Computed values

Experimentally, CoNi (Fm-3m) has an ordered moment of 1.8 μB (for Co, neutron diffraction). Within r2SCAN, CoNi (C2/m) is found to have a DOS near EF (about ±0.2 eV) of 0.855 states/eV per atom, a mean Fermi velocity ⟨vF⟩ of 3.363 10⁵ m/s, a spin polarisation near the Fermi level of -69.88 %, a maximum site-projected spin moment of 1.967 μ_B and a total-energy difference E − E_P4/nmm of 5.59 meV atom⁻¹.
Ge6SiC (P3m1) (under biaxial strain of -3.6% in the (0001) plane) was studied in TPSS, where its DOS near EF (about ±0.2 eV) equals 0.092 states/eV per atom.
TiSe2 (P6_3mc) (pressurized to 1 GPa) was studied in rev-vdW-DF2 (remark: doubtful: the average over energy may be far from the value at the Fermi level itself, and can even change the other way), where its DOS near EF (about ±0.2 eV) equals 0.354 states/eV per atom.
In experiments on unstrained Fe0.5Ni0.5 (alloy, Fm-3m), the ordered moment is 2.54 μB (single crystal, for Fe, 300 K, disordered, neutron scattering). Within WC, L10 FeNi (+1.2% uniaxial strain parallel to [001]) is found to have a DOS near EF (about ±0.2 eV) of 0.638 states/eV per atom, a mean Fermi velocity ⟨vF⟩ of 4.484 10⁵ m/s, a spin polarisation near the Fermi level of -25.44 % and a maximum site-projected spin moment of 2.538 μ_B.
Within PBEsol, BaSrCo2O6 (P-6m2) is found to have a DOS near EF (about ±0.2 eV) of 0.465 states/eV per atom, a spin polarisation near the Fermi level of -95.66 %, a maximum site-projected spin moment of 0.791 μ_B and a total-energy difference E − E_P4/mmm of -137.4 meV atom⁻¹.
Hf4Ti2SiGe3 (Amm2) was studied in r2SCAN, where its DOS near EF (about ±0.2 eV) equals 0.724 states/eV per atom.
Within PBEsol, BaCuZn2 (Cmcm) is found to have a DOS near EF (about ±0.2 eV) of 0.498 states/eV per atom.
Within PBEsol, La4GeTeSe2 (I4/mmm) is found to have a DOS near EF (about ±0.2 eV) of 0.435 states/eV per atom.
Within LDA, HfTe2 (P6_3mc) (under biaxial strain of +1.6% in the (0001) plane) is found to have a DOS near EF (about ±0.2 eV) of 0.257 states/eV per atom.
Co3Pd4Ni (Pmm2) was studied in HSE06, where its DOS near EF (about ±0.2 eV) equals 0.387 states/eV per atom, its spin polarisation near the Fermi level equals -48.17 % and its maximum site-projected spin moment equals 2.438 μ_B.
Y3CuSe6 (P-1) (+1% uniaxial strain parallel to [001]) was studied in LDA, where its DOS near EF (about ±0.2 eV) equals 0.235 states/eV per atom, its E(ε) − E(0) equals 0.455 meV atom⁻¹ and its σ_uniaxial (tensile > 0) equals 0.556 GPa.
Ti2Co3NiSiGe3 (P1) (-1% uniaxial strain parallel to [100]) was studied in r2SCAN+SOC, where its DOS near EF (about ±0.2 eV) equals 0.685 states/eV per atom.
Within LDA, In4NPSb2 (R3m) is found to have a DOS near EF (about ±0.2 eV) of 0.162 states/eV per atom.
Within v2-sregTM, LiYbAg2Sb2 (P-3m1) (under biaxial strain of -1.5% in the (0001) plane) is found to have a DOS near EF (about ±0.2 eV) of 0.093 states/eV per atom.
PbGe9 (I-4m2) was studied in LDA, where its DOS near EF (about ±0.2 eV) equals 0.082 states/eV per atom.
C11b NbSi2 was studied in r2SCAN, where its DOS near EF (about ±0.2 eV) equals 0.287 states/eV per atom and its mean Fermi velocity ⟨vF⟩ equals 7.327 10⁵ m/s.
Within N12, Fe4Ga (I4/m) is found to have a DOS near EF (about ±0.2 eV) of 0.869 states/eV per atom, a spin polarisation near the Fermi level of -25.71 % and a maximum site-projected spin moment of 2.147 μ_B.
Experiment gives unstrained Co (P63/mmc) an ordered moment of 1.71 μB (powder, for Co). Within TM, hcp Co (-2.4% [1-100] uniaxial strain, lateral dimensions fixed) is found to have a DOS near EF (about ±0.2 eV) of 0.831 states/eV per atom, a spin polarisation near the Fermi level of -65.62 %, a maximum site-projected spin moment of 1.607 μ_B, an E(ε) − E(0) of 8.055 meV atom⁻¹ and a σ_uniaxial (tensile > 0) of -10.69 GPa.
A sheet of MoReSe4 (+1% uniaxial strain along a shortest lattice vector) was studied in WC, where its DOS near EF (about ±0.2 eV) equals 0.462 states/eV per atom, its E(ε) − E(0) equals 0.975 meV atom⁻¹ and its uniaxial stress (tension positive) equals 0.891 N/m.
CsNaMgPb (Ama2) (-0.75% uniaxial strain parallel to [001]) was studied in PBEsol (remark: doubtful: the average over energy may be far from the value at the Fermi level itself, and can even change the other way), where its DOS near EF (about ±0.2 eV) equals 0.374 states/eV per atom.
Within LDA, UAuCu4 (F-43m) (remark: not the ground state) is found to have a DOS near EF (about ±0.2 eV) of 1.956 states/eV per atom and a spin polarisation near the Fermi level of 85.89 %.
Cr2Pd3Pt5 (Pm) (spin-unpolarized) was studied in AM05, where its DOS near EF (about ±0.2 eV) equals 1.193 states/eV per atom.
Fe5Co2Ni (Cmm2) was studied in SOGGA, where its DOS near EF (about ±0.2 eV) equals 1.135 states/eV per atom, its spin polarisation near the Fermi level equals -34.44 % and its maximum site-projected spin moment equals 2.411 μ_B.
WCo3 (P-6m2) was studied in r2SCAN+SOC, where its DOS near EF (about ±0.2 eV) equals 0.927 states/eV per atom, its maximum site-projected spin moment equals 1.898 μ_B and its maximum magnitude of the site-projected orbital moment equals 0.110 μ_B.